Simulation summary

formula & symmetry & case & theory & remark & result & lab value \\
\hline
Ag4Cu5 & C2/m & - & GGA-PBEsol & - & formation energy 0.06 eV per atom & - \\
Ca3Pt3Ni2PdGe6 & F222, No. 22 & - & HSE12 & - & computed bandgap energy 0.00 eV & - \\
CsNa2H2F(010) slab & Immm, No. 71 & 11.5-Å-thick slab & r²SCAN & - & electron affinity 0.47 eV & - \\
Ni2Sn & P63/mmc, No. 194 & - & r²SCAN & - & density of states within about 0.4 eV of the Fermi energy 0.578 states/eV per atom & - \\
IrRhCoAl3(110) slab & P4mm, No. 99 & 4.2-Å-thick slab & r²SCAN & doubtful: the k-mesh, or the interpolation on it, may be too coarse & electron work function 4.82 eV & - \\
BaPt2Zn2 & I4/mmm, No. 139 & - & AM05 & doubtful: it includes the strain energy of another functional's geometry & formation energy -0.53 eV per atom & - \\
WNiRu3 & Cm & - & r²SCAN & - & density of states within about 0.4 eV of the Fermi energy 0.836 states/eV per atom; mixing enthalpy with respect to I4/m WNi4 and I4/m WRu4 16.59 meV atom⁻¹ & - \\
TiMoPd6 & Pmm2 & neutral Ti vacancy, 32-atom cell, from the pure elements & r²SCAN+SOC & doubtful: it includes the strain energy of another functional's geometry & energy of formation 3.49 eV & - \\
Mg2In5Bi & Pbam, No. 55 & neutral In vacancy (site 1 of 3), 32-atom supercell, elemental reference states & PET-OMAD-S (machine-learned potential) & - & energy of formation 0.33 eV & - \\
rock-salt CrN & Fm-3m & Sc substituting for Cr, 1 in 16 & r²SCAN & not the ground state & substitution energy E_sub -3.06 eV & - \\
cadmium selenide & Pmmn, No. 59 & - & HSE & - & volume per atom 31.7 Å³/atom & CdSe (P63mc): volume = 28.05 Å³/atom (diffraction) \\
ScIn2AlN4 & I-4 & (100) surface, 7.2 Å film & r²SCAN+D3(BJ) & - & E_surf 3.28 J/m2 & - \\
CoPtCuAl5 & P4mm & (110) surface, 4.0 Å film & r²SCAN & - & net magnetic moment μ 0.14 Bohr magnetons per atom & - \\
AgHg2BSe4(100) slab & I-4, No. 82 & 11.5-Å-thick slab & r²SCAN+D4 & - & computed smallest valence-to-conduction band gap at the same k-point 0.966 eV & - \\
BaYSe2H & P4/mmm, No. 123 & - & HSE & - & volume per atom 26.4 Å³/atom & - \\
ordered Sn0.8Ge0.2Te & R-3m, No. 166 & - & HISS & - & computed bandgap energy 0.20 eV & - \\
SrLa2ZrO6 & R3 & Ta substituting for Zr, 1 in 4 & HSE & - & computed maximum bandgap in the neighbourhood of the Fermi energy 4.352 eV; computed electronic gap between occupied and empty levels 1.323 eV; net spin magnetisation per cell 1 Bohr magnetons; highest spin magnetic moment among all atomic sites 0.385 Bohr magnetons & - \\
Cd4Zn6TeS3Se6 & Pm & - & PET-OMat-S (machine-learned potential) & - & formation energy -0.65 eV per atom & - \\
MgSc2Se & R-3m, No. 166 & - & GGA-PBEsol & without LO-TO splitting & top zone-centre optical mode 278 cm⁻¹ & - \\
Sr2ZnGeN & P21/m, No. 11 & - & optB88-vdW & - & density of states within about 0.2 eV of the Fermi energy 0.540 states/eV per atom & - \\
CaLaSi2 & - & film, in (001) orientation,, thickness ≈ 13 Å, indices referred to the ordered cell, Ge substituted for the outermost Si & GGA-PBEsol & - & mean nearest-neighbour (NN) spacing 2.737 Å; vertical height h between the lowest and highest atoms 12.08 Å; first-neighbor distance from a substitutional site to the film's host atoms 2.437 Å & - \\
BaCaCdAs2(110) slab & Cmc21, No. 36 & 8.6-Å-thick slab & HISS & - & computed smallest valence-to-conduction band gap at the same k-point 1.495 eV & - \\
S & P32 & Pt substituting for S (site 1 of 2), 1 in 27 & rVV10 & - & substitution energy E_sub 0.76 eV & - \\
TiMoAl4 & Imma & - & GGA-PBEsol & - & volume per atom 15.2 Å³/atom & - \\
AcCuF6 & R-3m & (11-20) surface, 3.6 Å film & vdW-DF2 & - & electron affinity 7.84 eV & - \\
FeNiZn2 & P4mm, No. 99 & neutral Fe-on-Zn antisite (next to 4 Ni and 8 Zn), 32-atom supercell, elemental reference states & HSE & doubtful: it includes the strain energy of another functional's geometry & energy of formation 0.19 eV & - \\
Sc2Ni6Si(0001) slab & P-3m1, No. 164 & 15.9-Å-thick slab & SG4 & - & density of states within about 0.2 eV of the Fermi energy 0.487 states/eV per atom & - \\
RhSn4 & C2/m, No. 12 & neutral Rh-on-Sn antisite, 30-atom cell, Rh-rich growth conditions & LAK & doubtful: it includes the strain energy of another functional's geometry & energy of formation -0.69 eV & - \\
PbSn2Se2Te(11-20) slab & P3m1, No. 156 & 6.5-Å-thick slab & rev-vdW-DF2 & - & electron affinity 4.19 eV & - \\
Pd3In2As(100) slab & Cmc21, No. 36 & 5.8-Å-thick slab & r²SCAN & doubtful: the cells may differ in a second way, such as a distortion that only some of them made, so their differences needn't come from the stated change & electron work function 4.48 eV & - \\
CsBiSTe & R3m & (11-20) surface, 8.7 Å film & r²SCAN+D4 & - & E_surf 0.26 J/m2 & - \\
Nb2Mo & I4/mmm & - & SevenNet-0 (machine-learned potential) & - & volume per atom 17.5 Å³/atom & - \\